{"compound": "orthorhombic CaHfO3", "space_group": "Pnma", "method": "HSE06 hybrid DFT", "volume [Å³ per atom]": 12.7}
{"compound": "Ba2AgAl7", "space_group": "P-4m2", "method": "r2SCAN meta-GGA", "formation energy [eV atom⁻¹]": -0.27}
{"compound": "Fe5Al4Si", "space_group": "P4/mmm", "method": "r2SCAN meta-GGA", "maximum local magnetic moment [Bohr magnetons]": 2.56, "μ_0M [T]": 0.26, "Fermi-level spin polarization magnitude [%]": 22, "energy gain of the FM state over the most stable alternative spin configuration [meV per magnetic atom]": -42}
{"compound": "CsBaAsS4", "space_group": "Pnma", "method": "HSE06 hybrid DFT", "calculated E_g^dir [eV]": 2.88, "calculated band gap with SOC [eV]": 2.88, "observed": "smallest direct gap = 2.97 eV (orthorhombic, TlEuPS4 type, powder, 300 K, UV-vis diffuse reflectance), band gap = 2.91 eV (orthorhombic, TlEuPS4 type, powder, 300 K, UV-vis diffuse reflectance)"}
{"compound": "MgAl2GeN4", "space_group": "I-42m", "method": "r²SCAN+rVV10", "volumetric mass density [g/cc]": 3.91, "formation energy with respect to competing phases [meV atom⁻¹]": 37, "cohesive energy [eV atom⁻¹]": 5.27}
{"compound": "Ag2CdZn3Ga2S8", "space_group": "P1", "method": "an optimally tuned hybrid (PBE-based)", "tuned fraction of short-range exact exchange [%]": 30.1, "position variance ⟨r²⟩ − ⟨r⟩² of the tuning Wannier function [Å²]": 2.16}
{"compound": "Ag2HgGeTe3S", "space_group": "Cm", "method": "HSE06 hybrid DFT", "calculated band gap [eV]": 0.75}
{"compound": "Zr5Sn3", "space_group": "P63/mcm", "system": "(10-12) face", "method": "r2SCAN meta-GGA", "workfunction [eV]": 4.04}